The (11-20) face of wurtzite aluminium nitride in P63mc, No. 186 (9.4 Å film) was studied in PBEsol, where its calculated bandgap equals 3.01 eV. Experiment gives bulk AlN (2H, P63mc) a band gap of 6.2 eV (300 K).
The (110) face of zinc-blende Si0.5Ge0.5 in F-43m, No. 216 (9.8 Å film, hydrogen-capped) was studied in HSE06@PBE, where its calculated bandgap equals 1.67 eV. Experimentally, Si0.5Ge0.5 (alloy, amorphous) has an optical gap of 1.45 eV (film, hydrogenated a-Si,Ge:H, about 50 at.% Ge, glow discharge, Tauc plot).
Within r2SCAN, the (11-20) face of ordered AlP0.2As0.8 in R3m, No. 160 (8.0 Å film) is found to have a calculated bandgap of 1.52 eV.
Within PBE, Be3ZnO4 in Amm2 is found to have a calculated bandgap of 3.54 eV.
Within PBEsol, the (100) face of Ni2CuSn in Ama2, No. 40 (6.4 Å film) is found to have a calculated bandgap of 0.00 eV.
Within r2SCAN, the (010) face of LaTaO4 (lanthanum orthotantalate) in C2/c, No. 15 (11.4 Å film) is found to have a calculated bandgap of 4.49 eV.
A sheet of Al8Te4Se3S was studied in HSE06@PBE, where its calculated bandgap equals 2.21 eV.
Within HSE06, ordered Ga0.5Al1.5BN3 in Cm, No. 8 is found to have a calculated bandgap of 5.32 eV.
Within PBE0@PBE, ordered W0.5Mo0.5S0.5Te1.5 in Pmc21, No. 26 is found to have a calculated bandgap of 1.66 eV.
Cs2ZrF6 (caesium hexafluorozirconate) in P-3m1, No. 164 was studied in HSE06@PBE, where its calculated bandgap equals 9.77 eV.
The (010) surface of orthorhombic MgSiN2 in Pna21 (12.9 Å film) was studied in HSE06@PBE, where its calculated bandgap equals 4.31 eV. In experiments on bulk MgSiN2 (wurtzite-type superstructure, orthorhombic, Pna21), the band gap is 5.6 eV (powder, X-ray absorption and emission spectroscopy).
ordered Al0.5In0.5GaZnO4 in Pm, No. 6 was studied in mBJ, where its calculated bandgap equals 3.24 eV.
An atomically thin sheet of SnSe2 (stannic selenide) was studied in PBEsol, where its calculated bandgap equals 0.73 eV.
TiGe in P63/mmc, No. 194 was studied in PBEsol, where its calculated bandgap equals 0.00 eV.
The (010) face of InAlO3 in Cc, No. 9 (12.3 Å film) was studied in HSE06@PBE, where its calculated bandgap equals 3.70 eV.
Within HSE06, 2H-stannic sulfide is found to have a calculated bandgap of 2.08 eV. Experimentally, it has a band gap of 2.1 eV (berndtite).
Within HSE06@PBE, a sheet of WSSe in R3m (3 layers) is found to have a calculated bandgap of 0.98 eV. In experiments on WSSe (R3m), the optical gap is 1.77 eV (film, 1 layer, 295 K, micro-photoluminescence peak).
Within PBEsol, CrNb2CN2 in Imm2, No. 44 is found to have a calculated bandgap of 0.00 eV.
An atomically thin sheet of ordered NbS0.5Te1.25Se0.25 was studied in optB86b-vdW, where its calculated bandgap equals 0.00 eV.
half-Heusler TaFeSb was studied in LAK, where its calculated bandgap equals 1.25 eV. When it is measured, the band gap is 0.53 eV (room-temperature FTIR reflectance).
The (100) face of NaAg2SbS4 in I-42m, No. 121 (9.1 Å film) was studied in PBE+D3(BJ), where its calculated bandgap equals 1.02 eV.
Sc3GaO6 in R-3, No. 148 was studied in HSE03, where its calculated bandgap equals 5.86 eV.
The (110) face of zinc-blende tin monocarbide (7.2 Å film, hydrogen-capped) was studied in LDA, where its calculated bandgap equals 2.11 eV.
Within LDA (VWN), the (111) surface of TiAg3 in Pm-3m (4.7 Å film) is found to have a calculated bandgap of 0.00 eV.